First-principles data

| Crystal | Symmetry | Case | observed | Functional | Remark | Work function [eV] |
|---|---|---|---|---|---|---|
| PtNiGe | Pmmn | (100) surface plane, 5.6 Å slab | - | r2SCAN | - | 4.92 |
| Sn2TeS2Se | Cm | sheet, 2 layers | - | PBE+D3(BJ) | doubtful | 5.45 |
| HfCoNiSi2 | I-4m2 | (100) surface plane, 7.5 Å slab | - | r2SCAN | - | 4.50 |
| YPtSb | F-43m | (110) surface, 6.9 Å film | - | PBEsol | doubtful | 3.76 |
| YCBr | - | ultrathin sheet | - | rSCAN | - | 4.61 |
| Ti4S4TeSe3 | - | Cl at the Se position (ClSe) in a sheet, 1 in every 9 substituted | - | r2SCAN | doubtful | 5.39 |
| PdAu | R-3m | (11-20) surface, 8.5 Å film | - | PBEsol | - | 5.16 |
| Pd5PtGe3 | Amm2 | (010) surface plane, 5.8 Å slab | - | vdW-DF-cx | - | 4.58 |
| TaVN2 | P-6m2 | (11-20) surface, 5.7 Å film | - | PBE | - | 4.21 |
| CuSnO2 | P4mm | ultrathin sheet, thickness of 3 layers | - | r²SCAN+SOC | - | 5.18 |
| ZrSnS2Se2 | - | ultrathin sheet | - | vdW-DF-C09 | doubtful | 6.10 |
| Au3In2Bi | C2/m | (010) surface plane, 5.4 Å slab | - | PBEsol+D3(BJ) | - | 4.37 |
| purple plague (AuAl2) | Fm-3m | (111) surface plane, 6.9 Å slab | - | LDA | - | 4.55 |
| L10 NiFe | P4/mmm | (110) surface, 7.1 Å film | - | vdW-DF2 | - | 4.32 |
| IrNi3 | R-3m | (11-20) surface plane, 5.2 Å slab | - | PBE | - | 4.77 |
| TiNbO4 | Cmmm | (010) surface plane, 13.7 Å slab | - | PBE | - | 4.42 |
| titanium monoselenide | Pnma | (001) surface plane, 9.3 Å slab | - | PBE | - | 3.97 |
| gold | Im-3m | (110) surface plane, 11.7 Å slab | Au (fcc, (110) 1x2 reconstructed, Fm-3m): work function = 5.28 eV ((110) face, UPS secondary electron cut-off) | AM05 | - | 5.24 |
| FeB-type titanium monosilicide | - | (010) surface plane, 7.2 Å slab | - | PBE | - | 3.91 |
| Ti3Ag | Pm-3m | (111) surface plane, 7.0 Å slab | - | r2SCAN | - | 4.27 |
| AuAgZn2 | Fm-3m | (110) surface plane, 6.6 Å slab | - | r²SCAN+rVV10 | - | 4.74 |
| Hf2SSe2Te | - | Nb at the Hf position (NbHf) (next to 2 S, 2 Se and 2 Te) in a sheet, x_Nb = 25% | - | r2SCAN | doubtful | 4.94 |
| WMoTe4 | - | ultrathin sheet | - | PBE | - | 4.38 |
| tolbachite (copper(II) chloride) | C2/m | ultrathin sheet, thickness of 3 layers | - | PBE+D3(BJ) | - | 6.45 |